{"formula": "Li2Ga2Se3S", "sg": "Cm", "case": "(010) surface, 3.9 Å film", "xc": "GGA-PBEsol", "CBM depth below vacuum [eV]": 3.57}
{"formula": "In₄AsP₃", "sg": "Cm", "xc": "PET-OMat-S (machine-learned potential)", "formation enthalpy [eV/atom]": -0.22}
{"formula": "Ga₈TeSe₃S₄", "case": "two-dimensional (2D) nanosheet", "xc": "HSE06@PBE", "remark": "doubtful", "IP [eV]": 6.08}
{"formula": "Ba2SnTiO6", "sg": "Amm2", "case": "neutral Ti-on-Ba antisite, 30-atom cell, from the pure elements", "xc": "r²SCAN", "remark": "doubtful: it includes the strain energy of another functional's geometry", "E_form [eV]": 3.39}
{"formula": "zirconium titanate (ZrTiO₄)", "sg": "Pmn2₁", "case": "(1 0 0) surface, 7.8 Å film", "xc": "HSE", "calculated bandgap [eV]": 5.52, "measured": "bulk ZrTiO4 (alloy, Pbcn): band gap 3.65 eV (diffuse reflectance at room temperature)"}
{"formula": "Cs2AgBi", "sg": "Cmcm", "xc": "GGA-PBEsol", "volume per atom [Å³/atom]": 41.6}
{"formula": "IrCoSi₂", "sg": "P2₁", "xc": "GGA-PBE", "unit-cell parameter a [Å]": 4.599, "length of lattice vector b [Å]": 4.633, "c [Å]": 4.625, "ρ [g cm⁻³]": 10.36, "average distance from each atom to its closest neighbor [Å]": 2.373, "angle between the a and c axes of the conventional cell [deg]": 90.09}
{"formula": "K₄Ta₂Sb₂O₁₁N", "sg": "Amm2", "case": "close pair", "xc": "PET-OMat-S (machine-learned potential)", "pair interaction energy (negative = attractive) [eV]": -0.266}
{"formula": "Li₂NiIn", "sg": "F4̄3m", "case": "neutral In antisite on the Li site (next to 4 In and 4 Li), 32-atom cell", "xc": "GGA-PBE", "electronic DOS in a window of about ±0.4 eV centered on the Fermi energy [states/eV per atom]": 0.422}
{"formula": "Al₃GaO₆", "sg": "R3", "xc": "GGA-PBE", "calculated bandgap [eV]": 4.87, "measured": "Al3GaO6 (alloy, R-3c): band gap 7.88 eV (film, XPS energy-loss onset)"}
{"formula": "(0 0 1)-oriented Ni₂GeSi surface", "sg": "P2₁", "case": "9.2 Å film", "xc": "MACE-MPA-0 (machine-learned potential)", "surface energy [J/m²]": 0.98}
{"formula": "Hf₂ZrTiO₈", "sg": "C222", "xc": "HSE", "calculated bandgap [eV]": 4.49}
{"formula": "Hg₃S₂Te", "sg": "C2", "case": "Br dopant on a S site, 1 in 8", "xc": "PBE+D3(BJ)", "unit-cell parameter a [Å]": 7.582, "length of lattice vector b [Å]": 4.280, "c [Å]": 9.812, "average nearest-neighbor distance at the 2-coordinate dopant site [Å]": 2.830, "change in cell volume per atom [%]": 1.170}
{"formula": "AlGa₂N₃", "sg": "Imm2", "case": "neutral Al vacancy, 30-atom cell", "xc": "PBE0@PBE", "calculated gap between the highest occupied and lowest unoccupied levels [eV]": 1.562, "net spin magnetic moment per cell [μ_B]": 3, "largest local spin magnetic moment μ_spin [μ_B]": 0.230}
{"formula": "(112̄0)-oriented K₂Be₂AsP surface", "sg": "P6̄m2", "case": "7.6 Å film", "xc": "PBE+D3(BJ)", "CBM depth below vacuum [eV]": 2.15}
{"formula": "MgZnO2", "sg": "P3m1", "case": "Al substituting for Zn (site 2 of 2), 1 in 8", "xc": "PBE+U+D3", "calculated widest band gap in the vicinity of the Fermi level [eV]": 1.673, "calculated gap between the highest occupied and lowest unoccupied levels [eV]": 0.000, "measured": "MgZnO2 (alloy, P63mc): band gap 4.5 eV (film)"}
{"formula": "Ba3Al2Si2", "sg": "Immm", "case": "neutral Al-on-Si antisite, 35-atom cell, from the pure elements", "xc": "r²SCAN", "remark": "doubtful: it includes the strain energy of another functional's geometry", "E_form [eV]": 1.05}
{"formula": "orthorhombic perovskite barium metatitanate", "xc": "r²SCAN", "calculated widest band gap in the vicinity of the Fermi level [eV]": 2.719, "calculated gap between the highest occupied and lowest unoccupied levels [eV]": 2.719, "measured": "BaTiO3 (perovskite, P4mm): band gap 3.3 eV (approximate)"}
{"formula": "rutile TiO2", "sg": "P42/mnm", "xc": "HSEsol", "calculated bandgap [eV]": 3.27, "measured": "band gap 3.0 eV (rutile, direct)"}
{"formula": "rocksalt lead monoselenide", "sg": "Fm3̄m", "case": "Ge dopant on a Pb site, 1 in 16", "xc": "r²SCAN", "unit-cell parameter a [Å]": 6.169, "average nearest-neighbor distance at the 6-coordinate dopant site [Å]": 3.021, "change in cell volume per atom [%]": -0.449}
{"formula": "rhombohedral perovskite lanthanum orthochromite", "case": "neutral Cr vacancy, 30-atom cell", "xc": "GGA-PBE", "average outward movement of the atoms coordinating the defect site [Å]": 0.154, "greatest distance moved by any host atom [Å]": 0.234}
{"formula": "Sr₂TiRuO₆", "sg": "P4/mmm", "case": "La dopant on a Sr site, 1 in 8", "xc": "LDA", "unit-cell parameter a [Å]": 5.484, "c [Å]": 3.814, "average nearest-neighbor distance at the 12-coordinate dopant site [Å]": 2.683, "change in cell volume per atom [%]": 0.267}
{"formula": "Cd₂ZnS₂Se", "sg": "I4̄m2", "case": "neutral Cd vacancy, 30-atom cell, from the pure elements", "xc": "r²SCAN", "E_form [eV]": 3.48}
{"formula": "2H-tungsten(IV) sulfide", "case": "two-dimensional (2D) nanosheet, 2 layers", "xc": "r2SCAN+rVV10", "IP [eV]": 5.53, "measured": "WS2 (R3m): ionisation energy 5.74 eV (film, 1 layer)"}